First-principles data

We ran r²SCAN on Ag₄TeS₅ (#87) (at 2.5 GPa) and found that its unit-cell edge length a is 8.458 angstrom, its cell parameter along the c axis is 5.258 angstrom, its ρ_calc is 6.353 g/cm^3, its mean NN distance is 2.602 angstrom, its shortest bond length from Ag to its first coordination sphere is 2.598 angstrom and its maximum first-shell Ag–neighbour separation r_max is 2.770 angstrom. We ran r2SCAN+D3(BJ) on HfV2SnS8 (P2/m) (no spin) and found that its unit-cell edge length a is 6.095 angstrom, its cell parameter along the b axis is 3.432 angstrom, its cell parameter along the c axis is 11.45 angstrom, its ρ_calc is 4.546 g/cm^3 and its mean NN distance is 2.406 angstrom. We ran r²SCAN on layered perovskite Sr₂MoO₄ (#139) and found that its unit-cell edge length a is 3.898 angstrom, its cell parameter along the c axis is 12.96 angstrom, its ρ_calc is 5.652 g/cm^3, its mean NN distance is 2.135 angstrom, its shortest bond length from O to its first coordination sphere is 1.949 angstrom and its maximum first-shell O–neighbour separation r_max is 2.114 angstrom. As measured, it has a = 3.918, c = 12.854 Å (powder X-ray diffraction). When Hf2ZrTiN4 (C2/m) (+2% uniaxial strain along [100]) is calculated with r²SCAN, the unit-cell edge length a is 10.70 angstrom, the cell parameter along the b axis is 3.151 angstrom, the cell parameter along the c axis is 5.470 angstrom, the ρ_calc is 10.10 g/cm^3, the mean NN distance is 2.209 angstrom and the shortest bond length from Zr to its first coordination sphere is 2.270 angstrom. When Hf₂ZrTi₃Sn₃ (#38) is calculated with r²SCAN, the unit-cell edge length a is 3.847 angstrom, the cell parameter along the b axis is 12.93 angstrom, the cell parameter along the c axis is 7.441 angstrom, the ρ_calc is 8.507 g/cm^3 and the mean NN distance is 2.819 angstrom. We ran r²SCAN on L10 TiRh (+1.5% uniaxial strain along [001]) and found that its unit-cell edge length a is 2.934 angstrom, its cell parameter along the c axis is 3.444 angstrom, its ρ_calc is 8.446 g/cm^3, its mean NN distance is 2.696 angstrom, its shortest bond length from Rh to its first coordination sphere is 2.696 angstrom and its maximum first-shell Rh–neighbour separation r_max is 2.934 angstrom. Experiment gives unstrained TiRh (P4/mmm) a = 2.951, c = 3.354 Å (diffraction). Experiment gives unstrained TiRh (phase not stated) a density of 8.31 g/cm³. We ran r²SCAN on Ti₃ZrO (#221) and found that its unit-cell edge length a is 4.244 angstrom, its ρ_calc is 5.447 g/cm^3 and its mean NN distance is 2.298 angstrom. We ran HSE06 on ZnN₆ (#5) (-1% biaxial strain in the (001) plane) and found that its unit-cell edge length a is 11.04 angstrom, its cell parameter along the b axis is 5.692 angstrom, its cell parameter along the c axis is 7.293 angstrom, its ρ_calc is 2.415 g/cm^3, its mean NN distance is 1.280 angstrom and its shortest bond length from N to its first coordination sphere is 1.133 angstrom.